Computed values

Bi2Se2Te, sheet, -1.5% biaxial strain in its plane
functional: GGA-PBE
electron affinity: 4.71 eV

lead(II) oxide, 2D form
functional: DFT-LDA
lattice constant a: 3.428 Å
lattice constant b: 3.429 Å
mean distance to the nearest neighbour: 2.214 Å
height between the outermost atoms: 2.788 Å

ordered InGa0.5Al0.5O3 [P-6m2]
functional: PBEsol+D3
energy of formation: -2.14 eV/atom

AgCoNbRh [Pmmm], +3% equibiaxial strain in (001)
functional: r²SCAN
remark: doubtful
energy relative to the unstrained cell: 23.92 meV/atom

cadmium iodide [R-3m]
functional: HSE
calculated smallest direct gap: 3.269 eV
expt.: CdI2 (P63mc): smallest direct gap 3.8 eV (at an unstated temperature, by optical reflectivity, on a single crystal)

Cu5Mo2Ti3 [P3m1]
functional: PET-OMat-S (machine-learned potential)
energy of formation: 0.15 eV/atom

cubic perovskite CsCaF3 [Pm-3m], +2.25% shear strain between [110] and [001]
functional: GW (G0W0 from PBE)
calculated band gap: 10.49 eV

CuMo3 [R-3m]
functional: vdW-DF-cx
remark: doubtful
mean Fermi velocity: 4.193 10⁵ m/s

lanthana [P-3m1], +2.4% equibiaxial strain in (10-10)
functional: DFT-LDA
remark: without LO-TO splitting
top optical phonon: 443 cm-1
expt.: unstrained La2O3 (P-3m1): highest zone-centre phonon 408 cm⁻¹ (single crystal, Raman spectroscopy)

Ge2Ni2Y [I4/mmm]
functional: vdW-DF-cx
calculated band gap: 0.00 eV

ordered In0.2Ga0.4Al0.4P [R3m], -1.5% equibiaxial strain in (11-20)
functional: GGA-PBEsol
strain normal to the (11-20) plane: 1.016 %

La2Lu2O9Y2 [P3m1], ε_[0001] = +1.2%, uniaxial
functional: HSEsol
calculated band gap: 5.07 eV

CoLa2PdSi4 [Amm2], under an applied pressure of 16 GPa
functional: GGA-PBEsol
lattice constant a: 6.264 Å
lattice constant b: 3.837 Å
lattice constant c: 10.87 Å
density: 7.060 g/cm³
mean distance to the nearest neighbour: 2.436 Å
shortest distance from Pd to its first shell of neighbours: 2.378 Å

K2BiNbO6 [Fm-3m], on the lattice of K2TaNbO6
functional: GGA-PBE
lowest optical phonon at the zone centre (negative if imaginary): 36.13 cm⁻¹
birefringence (extraordinary less ordinary index): 0.000

AuSbSe2 [R3m]
functional: MACE-MPA-0 (machine-learned potential)
lowest optical phonon at the zone centre (negative if imaginary): 50.01 cm⁻¹

D03 triiron aluminide, under an applied pressure of 5 GPa
functional: GGA-PBEsol
net moment: 1.41 μB/atom
expt.: Fe3Al (Fm-3m) at ambient pressure: saturation moment per atom 1.3 μB

ordered TaMoS2.5Se1.5 [Pm]
functional: PBE+D3(BJ)
volume: 19.0 Å³/atom

AlGaIn4P6 [Cm], sheared by +1.12% between the [001] and [010] axes
functional: HSE06@PBE
calculated smallest direct gap: 1.768 eV

tantalum diselenide, 2D form, isotropic in-plane strain of -1.2%
functional: r²SCAN
density of states within about 0.2 eV of the Fermi level: 0.762 states/eV per atom
energy relative to the unstrained cell: 5.171 meV/atom
mean in-plane stress, positive in tension: -1.831 N/m

ordered Mg0.8Cd0.2S [R3m]
functional: r²SCAN
calculated smallest direct gap: 2.841 eV

VPtNi [Imm2], -1.2% biaxial strain in the (010) plane
functional: GGA-PBE
volume: 13.0 Å³/atom

NiAs-type PtSn [P63/mmc]
functional: PW91
lowest optical phonon at the zone centre (negative if imaginary): 72.82 cm⁻¹

AgCl6Cs2Y [Fm-3m]
functional: HSE06@PBE
calculated smallest direct gap: 5.851 eV

ordered MoS1.25Se0.75 [Pm], Pm atomic arrangement with 55% mixed pairs
functional: PBE+D3(BJ)
density: 5.946 g/cm³
mean distance to the nearest neighbour: 2.429 Å
lattice constant a: 5.524 Å
lattice constant b: 3.195 Å
lattice constant c: 12.36 Å
β of the conventional cell: 90.47 °

SnSi3 [R-3m]
functional: MACE-MPA-0 (machine-learned potential)
volume: 23.8 Å³/atom

CoCrCuFe [F-43m]
functional: DFT-LDA
remark: doubtful: the cells may be in different spin or electronic states, so their differences needn't come from the stated change
largest spin moment on one atom: 2.187 μB

MgYV2O6 [P21]
functional: PBE+U
lattice constant a: 5.255 Å
lattice constant b: 5.463 Å
lattice constant c: 7.613 Å
β of the conventional cell: 90.20 °

cassiterite (tin dioxide), ε_[001] = +1.5%, uniaxial
functional: HSE06@PBE
calculated smallest direct gap: 2.615 eV
expt.: unstrained SnO2 (rutile, P42/mnm): band gap 3.8 eV (powder, UV-vis-NIR diffuse reflectance)

ordered AlP0.5As0.25Sb0.25 [Cm], ε_[010] = -1.5%, uniaxial
functional: PBE+D3
remark: doubtful
mean electron mass: 0.33 m_e

GeInO7ScSi [P1], -2.4% equibiaxial strain in (001)
functional: GGA-PBEsol
calculated band gap: 3.40 eV

cubic indium phosphide [F-43m], -4.5% equibiaxial strain in (001)
functional: GFN1-xTB (tight binding)
remark: without LO-TO splitting
top optical phonon: 358 cm-1
expt.: unstrained InP (zinc blende, F-43m): highest zone-centre phonon 305 cm⁻¹ (single crystal, 300 K, Raman scattering)

GeSi10Sn [Cm]
functional: HSE06@PBE
calculated band gap: 1.01 eV